Simulation summary

V8CrMo3 (No. 12), (100) biaxial strain, ε = +0.5% by r²SCAN -> volume 14 Å³ per atom
Mg2Pb5S5Se2 (No. 8) by r²SCAN -> volume 25 Å³ per atom
NaSc2SbO6 (No. 146), using the NaSc2BiO6 cell parameters by HSE06 -> calculated band gap 5.0 eV
FeGaO3 (gallium iron oxide) (No. 194), parallel spins by PBEsol -> net moment 1.0 μB per atom [expt.: FeGaO3 (orthorhombic Pc2_1n, Pna21): saturation moment per atom = 0.09 μB (ceramic, 5 K, vibrating sample magnetometry)]
RuFe3Cd4 (P4/mmm) by PBEsol+SOC -> density of states within about 0.2 eV of the Fermi level 0.839 states/eV per atom, largest spin moment on one atom 2.599 μB, largest orbital moment on one atom, in size 0.136 μB
C10H5ClS3 (P-1) by rVV10 -> mean electron mass 2.72 electron masses
RbCaH3 (rubidium calcium hydride) (No. 221), under biaxial strain of +2.4% in the (001) plane, other dimensions fixed by HSE03 -> calculated smallest direct gap 4.217 eV, energy relative to the unstrained cell 4.289 meV/atom, mean in-plane stress, positive in tension 1.388 GPa
Ba3Ge4 (No. 65), (001) biaxial strain, ε = -0.5% by PET-MAD-S 1.6 (machine-learned potential) -> energy relative to the unstrained cell 0.321 meV/atom, mean in-plane stress, positive in tension -0.319 GPa
SrCu2O2 (No. 141) by PBEsol -> mean electron mass 0.28 electron masses
ZrV2 (No. 191) by PBEsol -> energy of formation 0.4 eV per atom
InYAl (No. 189) by r²SCAN -> density of states within about 0.2 eV of the Fermi level 0.580 states/eV per atom
BeMnS2 (No. 122), under an applied pressure of 4.5 GPa by HSE06 -> calculated smallest direct gap 3.792 eV, largest spin moment on one atom 4.358 μB, median energy of the optical transitions 8.372 eV